First-principles data

Task: estimate the PBE+D3(BJ) result for hexagonal ordered GaSe₀.₅S₀.₅ (P6̄m2, hexagonal).
Answer: calculated smallest valence-to-conduction band gap at the same k-point 1.044 eV

Task: estimate the MS2 result for LiBaBi (P-6m2).
Answer: calculated smallest valence-to-conduction band gap at the same k-point 0.499 eV

Task: estimate the HSE06@PBE result for monoclinic ordered GaP₀.₄As₀.₆ (Cm, monoclinic) (+4.5% [100] uniaxial strain).
Answer: calculated smallest valence-to-conduction band gap at the same k-point 1.341 eV
Experimentally, unstrained GaP0.4As0.6 (alloy, F-43m) has a band gap of 1.91 eV (300 K).

Task: estimate the HSE06@PBE result for orthorhombic ordered Mg₀.₅Hg₀.₅F₂ (Cmmm, orthorhombic).
Answer: calculated smallest valence-to-conduction band gap at the same k-point 4.382 eV

Task: estimate the PBE+D3(BJ) result for orthorhombic LiAuClI (Pmm2, orthorhombic).
Answer: calculated smallest valence-to-conduction band gap at the same k-point 1.261 eV

Task: estimate the hybrid DFT (HSE06) result for Ga4P3As (Amm2).
Answer: calculated smallest valence-to-conduction band gap at the same k-point 2.005 eV

Q: What does hybrid DFT (HSE06) give for triclinic ordered Sc₀.₈In₀.₁Ga₀.₁N (P1̄, triclinic)?
A: The calculated smallest valence-to-conduction band gap at the same k-point is 2.189 eV.

Task: estimate the DFT (PBEsol) result for Ba2ZrHfO6 (P4/mmm) (on the lattice of Pb2ZrHfO6).
Answer: calculated smallest valence-to-conduction band gap at the same k-point 3.441 eV